First-principles data

crystal & space group & case & functional & calculated smallest direct gap [eV] & expt. \\
\hline
ordered Ga0.4Al0.6As & I-4m2 & ε_biax = +1.6% in the (001) plane & AM05 & 0.716 & - \\
InGaO3 & Cm & - & HSE06@PBE & 2.637 & InGaO3 (β-Ga2O3 type, C2/m): band gap = 3.3 eV (approximate) \\
Sr2ZrPbO6 & Amm2 & - & PBE0 & 3.445 & - \\
W2GeSiO8 & Imm2 & - & DFT (PBE) & 0.296 & - \\
YSc2N3 & Cmcm & - & DFT (PBE) & 0.548 & - \\
AgTaO3 & Pm-3m & - & HSEsol & 3.569 & - \\
alpha-quartz SiO2 & P3_121 & ε_biax = -2% in the (0001) plane & HSE06@PBE & 8.070 & unstrained SiO2 (P42/mnm): optical gap = 8.75 eV (single crystal, 290 K, optical absorption threshold) \\
Pb2MgS2Se & P-3m1 & (0001) biaxial strain, ε_∥ = +3%, ε_⊥ = 0 & GW (G0W0@LDA) & 1.329 & - \\
ordered Mg0.125Zn0.875S0.75Se0.25 & P3m1 & ε_biax = +1.5% in the (0001) plane & hybrid DFT (HSE06) & 2.754 & - \\
ScGe2SbTe5 & P3m1 & -2.4% biaxial strain in the (0001) plane & hybrid DFT (HSE06) & 0.644 & - \\
Ag2CO3 & P21/m & +3.6% shear strain between [100] and [010] & PBE+D3 & 1.159 & - \\
orthorhombic InS & - & initial space group P21/c & WC & 1.460 & smallest direct gap = 2.45 eV (single crystal, 290 K, electroreflectance) \\
α-CsSnI3 & Pm-3m & under uniaxial strain of +2% in the [001] direction, other dimensions fixed & mBJ & 0.738 & - \\
Janus SnSSe & P3m1 & - & HSE06@PBE & 1.977 & - \\
Ba2LaAg5S6 & C2/m & ε_biax = +2.4% in the (001) plane & DFT (PBEsol) & 1.516 & - \\
NaAgLi2H8N4 & C2 & +1.2% uniaxial strain along [001] & GLLB-SC & 5.003 & - \\